Calculated properties

compound  space group  system  functional  remark  result  experimental value
rhombohedral Lu-Ni compound Lu2Ni7  R-3m  -  PBE  -  formation energy per atom -0.40 eV per atom  -
MoNiP8  P-31c  -  PBE  -  cell volume per atom 14.9 Å^3/atom  volume 14.63 Å³/atom (diffraction)
rhombohedral SrAl2O4 (strontium aluminum oxide)  R-3  -  r2SCAN  -  magnetic moment per atom 0.00 Bohr magnetons per atom  -
inverse spinel CuFe2O4  Imma  -  r2SCAN+rVV10  -  ρ 5.48 g/cm^3; formation energy ΔE_cp relative to the most competing phases 29 meV per atom; cohesive energy 5.06 eV per atom  CuFe2O4 (tetragonal spinel, I41/amd): density 5.35 g/cm³ (slow cooled)
tetragonal C2 N2 Si3 Zn1  P-4m2  -  r2SCAN  -  calculated minimum direct energy gap 2.43 eV  -
orthorhombic F2 I2 Sn1  Cmce  start: r²SCAN  G₀W₀@r2SCAN  -  minimum over k of E_c(k) − E_v(k) in r2SCAN-based G0W0 2.38 eV; offset of the smallest direct gap above the band gap in G0W0 starting from r2SCAN 0.00 eV  -
SiP2H2  Fdd2  -  r2SCAN  -  magnetic moment per atom 0.00 Bohr magnetons per atom  -
L12 Ni3Pd  -  -  r2SCAN  -  magnetic moment per atom 0.68 Bohr magnetons per atom  Ni0.75Pd0.25 (alloy, Fm-3m): saturation moment per atom 0.59 μB
orthorhombic CsRb3S2 (cesium rubidium sulfide)  Pmc21  -  r2SCAN+rVV10  -  formation energy per atom -1.25 eV per atom  -
tetragonal CsNaAgF6 (cesium sodium silver fluoride)  P4/nmm  -  r2SCAN  -  ρ 3.64 g/cm^3; cohesive energy 3.03 eV per atom  -
9R-BaRuO3  R-3m  -  r2SCAN  -  site magnetic moment (max.) 0.98 Bohr magnetons  -
CoCrO4  I-4  -  PBE  -  magnetic moment per atom 0.50 Bohr magnetons per atom  -
cubic CsKTl2F6 (cesium potassium thallium fluoride)  F-43m  nonmagnetic calculation  r2SCAN  -  formation energy per atom -2.39 eV per atom  -
tetragonal Cs2PdCl4 (cesium palladium chloride)  P4/mmm  -  r2SCAN+rVV10  -  formation energy per atom -1.69 eV per atom  -
ZnFeO2  Fdd2  -  r2SCAN+U  -  calculated energy gap 0.31 eV  -
rhombohedral SnMo6S8 (tin molybdenum sulfide)  R-3  -  r2SCAN  -  ρ 5.57 g/cm^3; formation energy ΔE_cp relative to the most competing phases 29 meV per atom; cohesive energy 4.80 eV per atom; DOS(E_F) 0.70 per eV per atom  -
tetragonal TbAgAs2 (terbium silver arsenide)  P4/nmm  -  r2SCAN+rVV10  4f moments left out  magnetic moment per atom 0.00 Bohr magnetons per atom  -
monoclinic H1 K1 Mn1 O1  Cc  -  HSE06  -  calculated energy gap 3.36 eV  -
WS2  Pm  -  PBE  -  ρ 6.14 g/cm^3; formation energy ΔE_cp relative to the most competing phases 137 meV per atom; cohesive energy 5.53 eV per atom; DOS(E_F) 0.19 per eV per atom  WS2 (C7, P63/mmc): density 7.5 g/cm³; WS2 (P63/mmc): cohesive energy 5.78 eV per atom
tetragonal CsRu2P2 (cesium ruthenium phosphide)  I4/mmm  -  PBE  -  formation energy per atom -0.64 eV per atom  -
CaAuSb  P63mc  -  r2SCAN  -  magnetic moment per atom 0.00 Bohr magnetons per atom  -
orthorhombic LiMnFeO3 (lithium manganese iron oxide)  C222  -  PBE+U  -  cell volume per atom 12.2 Å^3/atom  -
trigonal Ta-Mn-Fe compound Ta3MnFe2  P-3m1  -  r2SCAN  -  magnetic anisotropy field μ₀H_K calculated self-consistently with r²SCAN 3.1 T; self-consistent r2SCAN magnetic hardness parameter 2.43; theoretical limit of the maximum energy product (self-consistent r2SCAN) 13 kJ/m³; magnetization μ_0M (r2SCAN) 0.26 T  -
tetragonal GaAlSb2 (gallium aluminum antimonide)  P-4m2  -  r2SCAN  -  ρ 4.84 g/cm^3; formation energy ΔE_cp relative to the most competing phases 4 meV per atom; cohesive energy 3.13 eV per atom  -